First-principles data

formula  space group  case  theory  remark  result  experiment
cubic Cs2KVBr6  Fm-3m  -  DFT-r2SCAN  -  E_f -1.8 eV per atom  -
NbMo  Cmmm  -  PBEsol+SOC  doubtful: it includes the strain energy of another functional's geometry  E_f -0.1 eV per atom  -
tetragonal Hf2NbGe2  P4/mbm  -  DFT-r2SCAN  -  mean atomic volume 18 Å^3/atom  -
monoclinic ScInGaAlAs4  Pm  under 2 GPa  DFT-PBEsol  doubtful  CBM effective mass 0.11 m_0  -
Cs2MnF4  I4/mmm  -  HSEsol  -  calculated VBM–CBM gap 5.0 eV  -
orthorhombic Ga4AlAs2Sb3  Imm2  -  r²SCAN-L  -  calculated VBM–CBM gap 0.3 eV  -
L12 TiPd3  -  -1.2% isotropic strain within the (111) plane  DFT-r2SCAN  -  mean atomic volume 15 Å^3/atom  unstrained TiPd3 (Pm-3m): volume 13.94 Å³/atom (diffraction)
orthorhombic Cu2ZnTiS2Se2  Aem2  -  PET-OMat-S (machine-learned potential)  -  E_f -0.6 eV per atom  -
orthorhombic RaAg2SiS4  I222  sheared by +3.6% between the [010] and [001] axes  DFT-r2SCAN  -  CBM effective mass 0.28 m_0  -
Cs2N3I  P4/mbm  -  SevenNet-0 (machine-learned potential)  -  mean atomic volume 33 Å^3/atom  -
CaF2-type platinum dialuminide  -  under uniaxial strain of +2% in the [111] direction  DFT-r2SCAN  -  a-axis lattice constant 5.915 Å; crystal density 7.997 g/cm3; mean nearest-neighbor separation 2.555 Å; shortest center-to-vertex distance in the Pt coordination polyhedron 2.555 Å; d_max from Pt to its first coordination shell 2.581 Å; average transverse strain -0.657 %  unstrained PtAl2 (Fm-3m): density 7.963 g/cm³ (X-ray); unstrained PtAl2 (cubic, Fm-3m): a = 5.922 Å
RuPdSb  F-43m  -  DFT-HSE06  -  DOS near E_F (about ±0.2 eV) 0.418 states/eV per atom; average electron speed at the Fermi level 7.157 10⁵ m/s; G_H 57.91 GPa; Hill-averaged Young's modulus 155.9 GPa; elastic constant C11 246.9 GPa; elastic constant C12 129.9 GPa  -